Computed values

When Al4Co5Si (P4/mmm) is calculated with r2SCAN, the bulk modulus is 201 GPa.
When ZnCdMg14O16 (P4/mmm) is calculated with r2SCAN, the bulk modulus is 166 GPa.
We ran r2SCAN on In2Y5O2 (Imma) and found that its bulk modulus is 74 GPa.
We ran r2SCAN on LaGeH (Pnma) and found that its bulk modulus is 72 GPa.
We ran r2SCAN on Tl2PdSe2 (Pbam) and found that its bulk modulus is 39 GPa.
When Ta3AlC2 (P63/mmc) is calculated with r2SCAN, the bulk modulus is 238 GPa.
We ran r2SCAN on TaNdCa2O6 (Pc) and found that its bulk modulus is 143 GPa.
When BeGeN2 (Pna21) is calculated with r2SCAN+U, the bulk modulus is 208 GPa.
We ran r2SCAN on In4IrBa (Pmma) and found that its bulk modulus is 55 GPa.
We ran r2SCAN on Zr5Te6 (P-3m1) and found that its bulk modulus is 74 GPa.
When In5Pd2Sc4 (Pbam) is calculated with r2SCAN, the bulk modulus is 84 GPa.
When In3Sr7O2 (Cmmm) is calculated with r2SCAN, the bulk modulus is 40 GPa.
When GaAc5Te4 (I4/m) is calculated with r2SCAN+rVV10, the bulk modulus is 52 GPa.
We ran r2SCAN on IrZrSi (Pnma) and found that its bulk modulus is 215 GPa.
When Mo2Ba3O8 (C2) is calculated with r2SCAN+U, the bulk modulus is 58 GPa.
We ran r2SCAN on scheelite VTmO4 and found that its bulk modulus is 168 GPa.
We ran r2SCAN on AlZn2O2N (Cmc21) and found that its bulk modulus is 164 GPa.
When Sr2GeTe2S2 (P21/m) is calculated with r2SCAN+rVV10, the bulk modulus is 36 GPa.
When ScSe5 (Cmcm) is calculated with r2SCAN+D4, the bulk modulus is 27 GPa.
When BiTe (P-3m1) is calculated with PBEsol, the bulk modulus is 38 GPa.
We ran r2SCAN+rVV10 on Be2CaN2 (I4/mcm) and found that its bulk modulus is 123 GPa.
When hexagonal Ti5Si3 is calculated with r2SCAN, the bulk modulus is 148 GPa. In experiments on Ti5Si3 (P63/mcm), the bulk modulus is 140 GPa (single crystal, Hill average of elastic constants measured by resonance).
We ran r2SCAN on Ni2Co (Immm) and found that its bulk modulus is 223 GPa.
When Ta2Zr3C5 (C2/m) is calculated with r2SCAN, the bulk modulus is 272 GPa.